First-principles data

## MnIn2Zr2S6 (C2/m)
r2SCAN and PBEsol+U results
remark: has imaginary modes
electronic permittivity: 10.8
ionic permittivity: 40.8
refractive index: 3.29
birefringence: 0.271
reflectance below the gap: 0.285
electronic polarisability: 48.5 Å³ per formula unit

## CdZn2Se3 (Cc)
r2SCAN and r2SCAN+rVV10 results
electronic permittivity: 6.47
ionic permittivity: 3.16
refractive index: 2.54
birefringence: 0.015
reflectance below the gap: 0.190
electronic polarisability: 22.4 Å³ per formula unit

## TlCu(SeO4)(OH) (P2_1/m)
r2SCAN and HSE06 results
electronic permittivity: 3.45
ionic permittivity: 12.6
refractive index: 1.86
birefringence: 0.082
reflectance below the gap: 0.090
electronic polarisability: 13.3 Å³ per formula unit

## BiAuO3 (Pbcm)
r2SCAN results
electronic permittivity: 7.01
ionic permittivity: 19.8
refractive index: 2.65
birefringence: 0.480
reflectance below the gap: 0.204
electronic polarisability: 11.8 Å³ per formula unit

## double perovskite Gd2MgIrO6
HSE06 results
electronic permittivity: 4.82
refractive index: 2.20
birefringence: 0.072
reflectance below the gap: 0.140
electronic polarisability: 15.6 Å³ per formula unit

## MnFeF4 (Pnc2)
HSE06 results
electronic permittivity: 2.36
refractive index: 1.54
birefringence: 0.015
reflectance below the gap: 0.045
electronic polarisability: 5.64 Å³ per formula unit

## norsethite BaMg(CO3)2 (R-3c)
r2SCAN results
electronic permittivity: 2.69
ionic permittivity: 7.65
refractive index: 1.64
birefringence: 0.171
reflectance below the gap: 0.059
electronic polarisability: 10.5 Å³ per formula unit
measured: refractive index = 1.519 (at 589 nm, along c, 298 K, immersion)

## Sr3Sc2O6 (I4/mmm)
r2SCAN results
electronic permittivity: 3.74
ionic permittivity: 21.1
refractive index: 1.93
birefringence: 0.009
reflectance below the gap: 0.101
electronic polarisability: 18.8 Å³ per formula unit

## low-temperature tetragonal (LTT) Nd2NiO4
HSE06 results
electronic permittivity: 4.48
refractive index: 2.12
birefringence: 0.067
reflectance below the gap: 0.128
electronic polarisability: 11.8 Å³ per formula unit

## Ba4InIrO8 (Cmmm)
HSE06 results
electronic permittivity: 4.42
refractive index: 2.10
birefringence: 0.020
reflectance below the gap: 0.126
electronic polarisability: 29.2 Å³ per formula unit

## GaAl3N4 (Pm)
HSE06 results
electronic permittivity: 4.38
refractive index: 2.09
birefringence: 0.037
reflectance below the gap: 0.125
electronic polarisability: 10.8 Å³ per formula unit

## Sr3LaZnRuO8 (Amm2)
HSE06 results
electronic permittivity: 4.53
refractive index: 2.13
birefringence: 0.037
reflectance below the gap: 0.130
electronic polarisability: 25.0 Å³ per formula unit

## BaAlGeH (P3m1)
HSE06 results
electronic permittivity: 11.9
refractive index: 3.46
birefringence: 0.429
reflectance below the gap: 0.304
electronic polarisability: 16.1 Å³ per formula unit

## K2BeF4 (Pnma)
HSE06 results
electronic permittivity: 1.89
refractive index: 1.37
birefringence: 0.006
reflectance below the gap: 0.025
electronic polarisability: 5.47 Å³ per formula unit

## (H3O)In(HPO3)2 (P6_3mc)
r2SCAN and r2SCAN+rVV10 results
remark: has imaginary modes
electronic permittivity: 2.58
refractive index: 1.61
birefringence: 0.100
reflectance below the gap: 0.054
electronic polarisability: 13.3 Å³ per formula unit
highest polar longitudinal frequency: 3387 cm-1

## Cs2TeI6 (Fm-3m)
HSE06 results
electronic permittivity: 5.09
refractive index: 2.26
birefringence: 0.000
reflectance below the gap: 0.149
electronic polarisability: 54.9 Å³ per formula unit

## Mg3WN4 (Pmn21)
r2SCAN results
electronic permittivity: 4.57
ionic permittivity: 4.23
refractive index: 2.14
birefringence: 0.078
reflectance below the gap: 0.131
electronic polarisability: 13.3 Å³ per formula unit

## Sr2CaF6 (Immm)
r2SCAN results
electronic permittivity: 2.17
ionic permittivity: 4.88
refractive index: 1.47
birefringence: 0.001
reflectance below the gap: 0.037
electronic polarisability: 9.20 Å³ per formula unit

## YInTe3 (Ama2)
HSE06 results
electronic permittivity: 7.23
refractive index: 2.69
birefringence: 0.434
reflectance below the gap: 0.210
electronic polarisability: 30.4 Å³ per formula unit

## SrAgBiS3 (P21/m)
r2SCAN and r2SCAN+rVV10 results
electronic permittivity: 7.45
ionic permittivity: 30.0
refractive index: 2.73
birefringence: 0.365
reflectance below the gap: 0.215
electronic polarisability: 23.8 Å³ per formula unit

## Sr4IrO6 (R-3c)
PBEsol+U results
electronic permittivity: 6.32
ionic permittivity: 10.6
refractive index: 2.51
birefringence: 0.171
reflectance below the gap: 0.186
electronic polarisability: 24.3 Å³ per formula unit

## marcasite-type RuP2 (Pnnm)
HSE06 results
electronic permittivity: 15.1
refractive index: 3.88
birefringence: 0.292
reflectance below the gap: 0.349
electronic polarisability: 8.61 Å³ per formula unit

## K2VO(P2O7) (P4bm)
r2SCAN+U and HSE06 results
electronic permittivity: 2.51
ionic permittivity: 3.63
refractive index: 1.58
birefringence: 0.061
reflectance below the gap: 0.051
electronic polarisability: 14.8 Å³ per formula unit

## MnZrF6 (R-3)
HSE06 results
electronic permittivity: 2.06
refractive index: 1.44
birefringence: 0.005
reflectance below the gap: 0.032
electronic polarisability: 8.22 Å³ per formula unit

## La6TeO12 (R-3)
HSE06 results
electronic permittivity: 3.83
refractive index: 1.96
birefringence: 0.017
reflectance below the gap: 0.105
electronic polarisability: 35.6 Å³ per formula unit

## Ba3Ca2Si2N6 (C2/c)
HSE06 results
electronic permittivity: 4.98
refractive index: 2.23
birefringence: 0.040
reflectance below the gap: 0.145
electronic polarisability: 30.4 Å³ per formula unit

## Ba2ZnMoN4 (Pmmn)
HSE06 results
electronic permittivity: 5.56
refractive index: 2.36
birefringence: 0.190
reflectance below the gap: 0.164
electronic polarisability: 20.0 Å³ per formula unit

## CaTaAsO6 (P-31c)
r2SCAN results
electronic permittivity: 3.76
ionic permittivity: 10.7
refractive index: 1.94
birefringence: 0.295
reflectance below the gap: 0.102
electronic polarisability: 12.8 Å³ per formula unit

## Mg3MnTe4 (P-4m2)
HSE06 results
electronic permittivity: 5.23
refractive index: 2.29
birefringence: 0.013
reflectance below the gap: 0.153
electronic polarisability: 36.6 Å³ per formula unit

## Ba3Fe2Ge4O14 (C2)
HSE06 results
electronic permittivity: 3.47
refractive index: 1.86
birefringence: 0.082
reflectance below the gap: 0.091
electronic polarisability: 36.0 Å³ per formula unit

## CuSeO4·H2O (P-1)
r2SCAN and HSE06 results
electronic permittivity: 2.97
ionic permittivity: 3.33
refractive index: 1.72
birefringence: 0.150
reflectance below the gap: 0.071
electronic polarisability: 9.14 Å³ per formula unit
measured: refractive index = 1.708 (at 589 nm, least principal value)

## CuCdCl4·4H2O (P-1)
r2SCAN+rVV10 and HSE06 results
electronic permittivity: 2.93
ionic permittivity: 3.29
refractive index: 1.71
birefringence: 0.149
reflectance below the gap: 0.069
electronic polarisability: 20.6 Å³ per formula unit